Simulation summary

cubic CdTe (+1% [001] uniaxial strain, lateral dimensions fixed) was studied in DFT (r2SCAN) (remark: without LO-TO splitting), where its top optical phonon equals 135 cm⁻¹. In experiments on unstrained CdTe (F-43m), the highest zone-centre phonon is 141 cm⁻¹ (Raman scattering).
Within WC, FLuTe (R$\bar{3}$m) (remark: without LO-TO splitting) is found to have a top optical phonon of 435 cm⁻¹.
Within GFN1-xTB (tight binding), AsGa$_{2}$P (P3m1) (ε$_{biax}$ = -3% in the (10$\bar{1}$0) plane) (remark: without LO-TO splitting) is found to have a top optical phonon of 332 cm⁻¹.
cubic K$_{3}$Sb (at 1 gigapascals) was studied in DFT (LDA) (remark: without LO-TO splitting), where its top optical phonon equals 130 cm⁻¹.